Computed values

According to PBE, ReFeAs in P-62m (at 7.5 GPa) has an electronic density of states near the Fermi level (within about 0.2 eV) of 0.683 states/eV per atom, a spin polarization ratio near the Fermi energy of 25.40 % and a largest atomic spin magnetic moment of 0.331 μ_B. At the SCAN level, LaAuSb2 in P4/nmm, #129 shows an electronic density of states near the Fermi level (within about 0.2 eV) of 0.282 states/eV per atom. According to PBEsol, ordered Ta1.5Nb1.5Ge in R32, #155 (-1.5% axial strain in the [0001] direction) has an electronic density of states near the Fermi level (within about 0.2 eV) of 1.192 states/eV per atom, a strain energy Es of 1.879 meV/atom and a uniaxial tensile stress (negative in compression) of -2.359 GPa. At the LDA level, Mn2Ag4GaSi in R-3m, #166 shows an electronic density of states near the Fermi level (within about 0.2 eV) of 0.341 states/eV per atom, a spin polarization ratio near the Fermi energy of -14.39 % and a largest atomic spin magnetic moment of 3.995 μ_B. At the PBEsol level, SrLaCuO4 in I4mm, #107 (+3% (001) biaxial strain) shows an electronic density of states near the Fermi level (within about 0.2 eV) of 0.224 states/eV per atom, a strain energy Es of 13.86 meV/atom and an average in-plane normal stress (+ tensile, − compressive) of 5.812 GPa. According to RPBE+SOC, fcc Sn (+2.4% [111] uniaxial strain, lateral dimensions fixed) has an electronic density of states near the Fermi level (within about 0.2 eV) of 0.544 states/eV per atom and a mean magnitude of the group velocity on the Fermi surface of 14.58 10⁵ m/s. At the PBE level, Ti2P4Te in P-6m2 shows an electronic density of states near the Fermi level (within about 0.2 eV) of 0.493 states/eV per atom. According to PBE+D3(BJ), ReSSe in P-6m2, #187 has an electronic density of states near the Fermi level (within about 0.2 eV) of 0.874 states/eV per atom. At the PBE+D2 level, Fe3Co3Si2 in R3m, #160 (-4.5% (0001) biaxial strain) (remark: doubtful) shows an electronic density of states near the Fermi level (within about 0.2 eV) of 0.515 states/eV per atom and a spin polarization ratio near the Fermi energy of -22.10 %. As measured, NbN (hexagonal epsilon-NbN, P63/mmc) has a shear modulus of 200.5 GPa (ceramic, 300 K, ultrasonic interferometry). As measured, NbN (hexagonal) has a Young's modulus of 480 GPa. At the PBE level, WC-type NbN in P-6m2 shows an electronic density of states near the Fermi level (within about 0.2 eV) of 0.114 states/eV per atom, a G_Hill of 214.0 GPa, a modulus of elasticity (Hill average) of 523.3 GPa, a single-crystal elastic constant C11 of 567.8 GPa, a single-crystal elastic constant C12 of 204.7 GPa and a single-crystal elastic constant C13 of 132.4 GPa. At the r2SCAN level, NbWMoSi6 in Fmm2 shows an electronic density of states near the Fermi level (within about 0.2 eV) of 0.268 states/eV per atom. At the optB88-vdW level, VS2 in P-3m1, #164 shows an electronic density of states near the Fermi level (within about 0.2 eV) of 0.780 states/eV per atom, a mean magnitude of the group velocity on the Fermi surface of 2.913 10⁵ m/s, a G_Hill of 35.80 GPa, a modulus of elasticity (Hill average) of 86.84 GPa, a single-crystal elastic constant C11 of 174.6 GPa and a single-crystal elastic constant C12 of 31.32 GPa. According to PBE, ScH2Cl in P6/mmm, #191 has an electronic density of states near the Fermi level (within about 0.2 eV) of 0.081 states/eV per atom, a G_Hill of 33.57 GPa, a modulus of elasticity (Hill average) of 86.11 GPa, a single-crystal elastic constant C11 of 131.4 GPa, a single-crystal elastic constant C12 of 40.75 GPa and a single-crystal elastic constant C13 of 0.59 GPa. At the WC level, Mn2FeNi in P4/mmm, #123 (-2.25% axial strain in the [110] direction) shows an electronic density of states near the Fermi level (within about 0.2 eV) of 1.068 states/eV per atom, a spin polarization ratio near the Fermi energy of 27.82 % and a largest atomic spin magnetic moment of 3.366 μ_B. At the revPBE level, CoZrP2 in P4/nmm, #129 (+3% axial strain in the [001] direction) shows an electronic density of states near the Fermi level (within about 0.2 eV) of 0.590 states/eV per atom. According to LAK, ordered Hf0.5Zr0.5N in P-6m2, #187 has an electronic density of states near the Fermi level (within about 0.2 eV) of 0.238 states/eV per atom and a mean magnitude of the group velocity on the Fermi surface of 6.534 10⁵ m/s. At the PBE level, NbMo5IrPt in Pmm2, #25 shows an electronic density of states near the Fermi level (within about 0.2 eV) of 1.223 states/eV per atom. According to r2SCAN, PbBi5 in P-62m, #189 (at a pressure of 6 GPa) (remark: doubtful) has an electronic density of states near the Fermi level (within about 0.2 eV) of 0.498 states/eV per atom. At the PBE+D3(BJ) level, AlVAs2I2 in Cm (-1.5% uniaxial strain along [010]) shows an electronic density of states near the Fermi level (within about 0.2 eV) of 0.327 states/eV per atom, a spin polarization ratio near the Fermi energy of 17.15 %, a largest atomic spin magnetic moment of 0.760 μ_B, a strain energy Es of 1.581 meV/atom and a uniaxial tensile stress (negative in compression) of -1.200 GPa. At the LDA level, a sheet of AgC12 shows an electronic density of states near the Fermi level (within about 0.2 eV) of 0.079 states/eV per atom. At the PBE level, SrAu5 in P6/mmm, #191 (+0.75% axial strain in the [0001] direction) shows an electronic density of states near the Fermi level (within about 0.2 eV) of 0.333 states/eV per atom, a strain energy Es of 0.332 meV/atom and a uniaxial tensile stress (negative in compression) of 0.832 GPa. According to r2SCAN, Mg2Cu3O5 in Imm2, #44 has an electronic density of states near the Fermi level (within about 0.2 eV) of 0.754 states/eV per atom. At the r2SCAN level, W2NbCN2 in Pm, #6 shows an electronic density of states near the Fermi level (within about 0.2 eV) of 0.318 states/eV per atom. At the revPBE level, CoMn in R-3m, #166 (under +2.4% shear between [11-20] and [0001]) shows an electronic density of states near the Fermi level (within about 0.2 eV) of 1.536 states/eV per atom, a mean magnitude of the group velocity on the Fermi surface of 3.012 10⁵ m/s, a spin polarization ratio near the Fermi energy of 5.81 %, a largest atomic spin magnetic moment of 0.625 μ_B, a strain energy Es of 3.024 meV/atom and a σ_shear of 3.110 GPa. At the LDA level, V2PAsS6 in Cm shows an electronic density of states near the Fermi level (within about 0.2 eV) of 0.582 states/eV per atom, a spin polarization ratio near the Fermi energy of 89.40 % and a largest atomic spin magnetic moment of 1.539 μ_B. According to PBEsol, Si3C2 in Cm, #8 (+1.6% axial strain in the [010] direction) has an electronic density of states near the Fermi level (within about 0.2 eV) of 0.153 states/eV per atom. According to PBE, Ti3PtAl4 in Pm, #6 (constrained to the Ti3PtSi4 lattice) has an electronic density of states near the Fermi level (within about 0.2 eV) of 0.595 states/eV per atom. According to SCAN, hexagonal VB2 has an electronic density of states near the Fermi level (within about 0.2 eV) of 0.369 states/eV per atom and a mean magnitude of the group velocity on the Fermi surface of 5.204 10⁵ m/s. According to PBEsol, L12 AuPd3 has an electronic density of states near the Fermi level (within about 0.2 eV) of 1.255 states/eV per atom and a mean magnitude of the group velocity on the Fermi surface of 2.962 10⁵ m/s. At the PBE level, LaSbTi2O6 in R3 shows an electronic density of states near the Fermi level (within about 0.2 eV) of 0.383 states/eV per atom, a spin polarization ratio near the Fermi energy of 87.33 % and a largest atomic spin magnetic moment of 0.891 μ_B. According to r2SCAN, LiCaGa in P-6m2 has an electronic density of states near the Fermi level (within about 0.2 eV) of 0.745 states/eV per atom. At the r2SCAN level, SrPbCuO3 in Imm2, #44 (at a pressure of 2.5 GPa) shows an electronic density of states near the Fermi level (within about 0.2 eV) of 0.120 states/eV per atom.